{"compound": "Heusler Ru2TiSn", "space_group": "No. 225", "method": "r2SCAN+D3", "average volume per atom [Å3/atom]": 15}
{"compound": "α-CoI2", "space_group": "No. 164", "method": "vdW-DF3-opt2", "remark": "in its own antiferromagnetic order", "magnetic moment [Bohr magnetons per atom]": 0.0}
{"compound": "Cs2Cd3Te4 (cesium cadmium telluride)", "space_group": "No. 72", "system": "on the r2SCAN+rVV10 structure", "measured": "band gap 2.45 eV (direct)", "method": "G0W0 from PBE", "computed lowest direct bandgap [eV]": 2.72}
{"compound": "trirutile CoSb2O6", "measured": "a = 4.64, c = 9.25 Å (trirutile)", "method": "PBEsol", "lattice parameter a [angstrom]": 4.661, "lattice parameter c [angstrom]": 9.379}
{"compound": "TlInP2Se6", "space_group": "No. 2", "method": "r2SCAN+D4", "computed lowest direct bandgap [eV]": 1.89}
{"compound": "gamma'-MoC", "space_group": "No. 194", "measured": "a = 2.932, c = 10.97 Å (γ', TiAs type, 298 K)", "method": "OFR2", "lattice parameter a [angstrom]": 3.008, "lattice parameter c [angstrom]": 10.632}
{"compound": "KSb (potassium antimonide)", "space_group": "No. 14", "measured": "a = 7.156, b = 6.917, c = 13.355 Å (diffraction, on the paper's own axes)", "method": "PBE", "lattice parameter a [angstrom]": 7.282, "unit-cell edge length b [angstrom]": 7.082, "lattice parameter c [angstrom]": 13.562, "angle β between lattice vectors a and c [°]": 114.92}
{"compound": "dolomite CaMg(CO3)2", "measured": "static permittivity 6.8 (dolomite, at GHz frequency)", "method": "r2SCANh", "static k value": 7}
{"compound": "Na2Ti6O13 (sodium titanium oxide)", "space_group": "No. 12", "measured": "formation enthalpy -6320 kJ/mol (powder, 298.15 K, hydrofluoric acid solution calorimetry)", "method": "PBE", "formation energy [eV atom⁻¹]": -2.9}
{"compound": "CdI2-type MgI2", "measured": "volume 34.18 Å³/atom (150 K, diffraction)", "method": "r2SCAN+rVV10", "average volume per atom [Å3/atom]": 34}
{"compound": "PtS", "space_group": "P42/mmc", "measured": "band gap 0.64 eV (tetragonal, B17, polycrystal, thermal gap, p-type)", "method": "HSEsol", "computed VBM–CBM gap [eV]": 1.6}
{"compound": "InBr3 (indium bromide)", "space_group": "No. 12", "measured": "volume 30.33 Å³/atom (diffraction)", "method": "rVV10", "average volume per atom [Å3/atom]": 32}
{"compound": "Ruddlesden–Popper Sr3Ti2O7", "space_group": "I4/mmm", "system": "on the r2SCAN structure", "measured": "band gap 3.2 eV (layered perovskite)", "method": "mBJ", "computed VBM–CBM gap [eV]": 2.8}
{"compound": "TaCl4 (tantalum chloride)", "space_group": "No. 12", "measured": "a = 11.898, b = 6.775, c = 8.145 Å (diffraction cell quoted from ICSD 402406, on the paper's own axes)", "method": "HSE06", "lattice parameter a [angstrom]": 13.534, "unit-cell edge length b [angstrom]": 6.773, "lattice parameter c [angstrom]": 8.921, "angle β between lattice vectors a and c [°]": 130.23}
{"compound": "GdAgGe (gadolinium silver germanide)", "space_group": "No. 189", "method": "optB88-vdW", "magnetic moment [Bohr magnetons per atom]": 2.3}
{"compound": "spinel ZnCo2O4", "measured": "ZnCo2O4 (Fd-3m): optical gap 2.26 eV (film, optical transmission)", "method": "HSE06+D3", "computed lowest direct bandgap [eV]": 4.09}